DFT results

We ran GGA-PBEsol on ReB2-type osmium diboride and found that its density of states N(E) averaged over approximately E_F ± 0.2 eV is 0.323 states/eV per atom, its G_H is 193.6 GPa, its VRH-averaged elastic modulus E is 489.2 GPa, its c11 is 485.9 GPa, its c12 is 188.2 GPa and its c13 is 248.6 GPa. Experiment gives OsB2 (Pmmn) a Young's modulus of 410 GPa. We ran LAK on CSi3 (Fmm2) and found that its density of states N(E) averaged over approximately E_F ± 0.2 eV is 0.226 states/eV per atom and its ⟨v_F⟩ is 5.804 10⁵ m/s. We ran AM05 on MgZnO2 (P4/mmm) (+2.4% biaxial strain in the (001) plane) and found that its hole conductivity effective mass (directional harmonic mean) is 0.740 m_e, its ΔE vs. the undeformed cell is 9.511 meV atom⁻¹ and its half-trace of the in-plane stress tensor (compression negative) is 6.286 GPa. When rhombohedral Li3In2 (R-3m) is calculated with GGA-PBEsol, the lattice parameter along the a axis is 4.695 angstrom, the cell parameter along the c axis is 14.46 angstrom, the density ρ is 4.521 g/cc and the average nearest-neighbor distance ⟨d_NN⟩ is 2.817 angstrom. Experimentally, it has a = 4.74, c = 14.7 Å (single crystal, single-crystal X-ray diffraction). When hexagonal NaInO2 (sodium indate) (P63/mmc) is calculated with GGA-PBEsol, the volume is 15.2 A^3/atom. We ran GGA-PBEsol on rhombohedral Ta2VB6 (R-3m) and found that its density ρ is 10.16 g/cc, its average nearest-neighbor distance ⟨d_NN⟩ is 1.954 angstrom, its lattice parameter along the a axis is 5.292 angstrom, its cell parameter along the c axis is 9.653 angstrom, its avg. distance from Ta to its 12 NNs is 2.390 angstrom and its avg. distance from V to its 12 NNs is 2.383 angstrom. When LaIrSi3 (I4mm) (-2% biaxial strain in the (001) plane) is calculated with r²SCAN, the density of states N(E) averaged over approximately E_F ± 0.2 eV is 0.288 states/eV per atom, the ΔE vs. the undeformed cell is 10.93 meV atom⁻¹ and the half-trace of the in-plane stress tensor (compression negative) is -4.992 GPa. When B1 strontium monoselenide (+6.75% shear strain between [001] and [110]) is calculated with GGA-PBEsol, the bulk modulus K is 45 GPa. In experiments on unstrained SrSe (Fm-3m), the bulk modulus is 45 GPa. When famatinite InGa3As4 is calculated with GGA-PBEsol, the volume is 24.0 A^3/atom. We ran GGA-PBEsol on cubic RuRhAgTi (F-43m) and found that its c44 is 84.48 GPa and its Poisson's ratio (Voigt–Reuss–Hill average) is 0.420. When δ′-niobium mononitride (+2% biaxial strain in the (0001) plane) is calculated with GGA-PBEsol, the lattice parameter along the a axis is 3.018 angstrom, the cell parameter along the c axis is 5.447 angstrom, the density ρ is 8.264 g/cc, the average nearest-neighbor distance ⟨d_NN⟩ is 2.211 angstrom, the shortest bond length from Nb to its first coordination sphere is 2.211 angstrom and the maximum first-shell bond length around niobium is 2.211 angstrom. When unstrained NbN (hexagonal) is measured, the density is 8.43 g/cm³. When unstrained NbN (δ (NbN II), hexagonal, P63/mmc) is measured, a = 2.968, c = 5.535 Å (X-ray powder diffraction). When A-lanthanum(III) oxide (at 8 GPa) is calculated with GGA-PBEsol, the volume is 15.1 A^3/atom. As measured, La2O3 (Ia-3) at ambient pressure has a volume of 18.62 Å³/atom (diffraction). We ran GGA-PBEsol on rhombohedral GaBAs2 (R3m) and found that its calculated min. direct gap is 0.336 eV. We ran vdW-DF-C09 on 3R-CaSi2 (R-3m) and found that its volume is 22.1 A^3/atom. In experiments on CaSi2 (P-3m1), the volume is 22.25 Å³/atom (diffraction). We ran PBEsol on HSE06 bands + SOC on wurtzite ZnO (P63mc) and found that its electron mobility (directional average, 300 K) is 302.4 cm² V⁻¹ s⁻¹, its μ_e in the basal plane at 300 K is 324.4 cm² V⁻¹ s⁻¹ and its μ_e along c at 300 K is 258.4 cm² V⁻¹ s⁻¹. As measured, it has an electron mobility of 190 cm²/(V s) (298 K), an electron mobility of 150 cm²/(V s) (in the basal plane) and an electron mobility of 170 cm²/(V s) (wurtzite, single crystal, along c, 300 K, Hall mobility). When tetragonal V2TaNbC4 (P4/mmm) is calculated with GGA-PBE, the calculated electronic band gap is 0.00 eV. We ran PBEsol+D3(BJ) on tetragonal Hg2SeTe (P-4m2) and found that its volume is 29.8 A^3/atom. When NaCl-type calcium sulphide (at 2 GPa) is calculated with SevenNet-l3i5 (machine-learned potential), the volume is 22.6 A^3/atom. In experiments on CaS (Fm-3m) at ambient pressure, the volume is 23.03 Å³/atom (diffraction). We ran PET-OMAD-S (machine-learned potential) on Ga3AlP4 (P3m1) and found that its volume is 20.2 A^3/atom. When A15 Mo3Ga (Pm-3n) is calculated with GGA-PBEsol (remark: without LO-TO splitting), the top zone-centre optical mode is 294 1/cm. We ran GLLB-SC on ferroelectric sodium nitrite (+1% biaxial strain in the (010) plane, other dimensions held) and found that its calculated min. direct gap is 4.641 eV. Measurements on unstrained NaNO2 (Imm2) find an optical gap of 3.14 eV (293.15 K, optical absorption edge). When rhombohedral MgCuO2 (R3m) is calculated with DFT-LDA, the density of states N(E) averaged over approximately E_F ± 0.2 eV is 0.721 states/eV per atom and the ⟨v_F⟩ is 2.006 10⁵ m/s. When CuAu-type InGaP2 is calculated with LAK, the calculated electronic band gap is 1.61 eV. In the lab, InGaP2 (phase not stated) shows a band gap of 1.83 eV (p-type layer in tandem cell). When rhombohedral B2AsSb (R3m) (at 2 GPa) is calculated with GGA-PBEsol, the frequency of the lowest Γ-point optical mode (negative values denote imaginary frequencies) is 109.4 1/cm, the average κ_L at 300 K is 306.3 W/mK, the κ_L perpendicular to c at 300 K is 357.7 W/mK, the lattice thermal conductivity κ_L along c at 300 K is 203.3 W/mK and the directionally averaged lattice thermal conductivity at 300 K without isotope scattering is 381.0 W/mK. When cubic AlGa3N4 (P-43m) is calculated with GGA-PBEsol, the volume is 11.2 A^3/atom. When tetragonal LiZnPS4 (lithium zinc thiophosphate) (I-4) (at 1.5 GPa) is calculated with HSE, the calculated min. direct gap is 4.167 eV. We ran DFT-LDA on tetragonal Na4Mg3ZnAs4 (I-42m) and found that its transverse elastic wave velocity in the polycrystal is 2.587 km/s and its Debye temperature (elastic) is 309.9 K. We ran GGA-PBEsol on cubic Sc3In and found that its density ρ is 4.665 g/cc, its average nearest-neighbor distance ⟨d_NN⟩ is 3.156 angstrom, its lattice parameter along the a axis is 4.463 angstrom and its mean distance d_avg of the 12 nearest atoms from the Sc site is 3.156 angstrom. In experiments on it, a = 4.46 Å. In experiments on Sc3In (hexagonal, P63/mmc), the density is 4.38 g/cm³. We ran GGA-PBEsol on cubic CsAu (caesium auride) (Pm-3m) and found that its bulk modulus K is 15 GPa. When tetragonal AgAl (I41/amd) is calculated with GGA-PBEsol, the bulk modulus K is 103 GPa. We ran PBEsol+SOC on rhombohedral BaTiO3 (R3m) (at 7.5 GPa) and found that its calculated min. direct gap is 1.986 eV. Experiment gives BaTiO3 (tetragonal, P4mm) at ambient pressure a smallest direct gap of 3.05 eV (single crystal, 298 K, from k^2 extrapolation, optical absorption edge). When CuAu-ordered GaAlAs2 (P-4m2) is calculated with PBEsol on HSE06 bands + SOC, the mobility of holes parallel to the basal plane at T = 300 K is 224.8 cm² V⁻¹ s⁻¹, the μ_h along c at 300 K is 229.7 cm² V⁻¹ s⁻¹, the hole mobility parallel to the applied stress at 300 K is 229.7 cm² V⁻¹ s⁻¹ and the mean transverse hole mobility μ_h (⊥ loading axis, T = 300 K) is 224.8 cm² V⁻¹ s⁻¹.